Computed values

Compound, Symmetry, experimental value, Method, Result
rhombohedral HfZrCN, "R3m, #160", -, DFT-LDA, DOS within ~0.4 eV of E_F 0.235 states/eV per atom
rhombohedral InGa3O6, "R3, #146", "In0.5Ga1.5O3 (alloy, monoclinic beta-Ga2O3 type (dominant), C2/m): band gap = 4.55 eV (film)", HSE06 hybrid DFT, calculated band gap 3.88 eV